Computed values

formula, space group, case, functional, remark, computed Eg (direct) [eV], experiment
Mg₃Pb₅S₇Se, "R3m, rhombohedral", -0.8% biaxial strain in the (0001) plane, optB88-vdW, doubtful: the gap is so narrow that the bands may be crossed or inverted, 0.968, -
KO₃Ta, "Pm3̄m, cubic", -2% biaxial strain in the (001) plane, GW (G0W0@PBE), -, 3.932, "unstrained KO3Ta (Pm-3m): smallest direct gap = 4.35 eV (single crystal, spectroscopic ellipsometry)"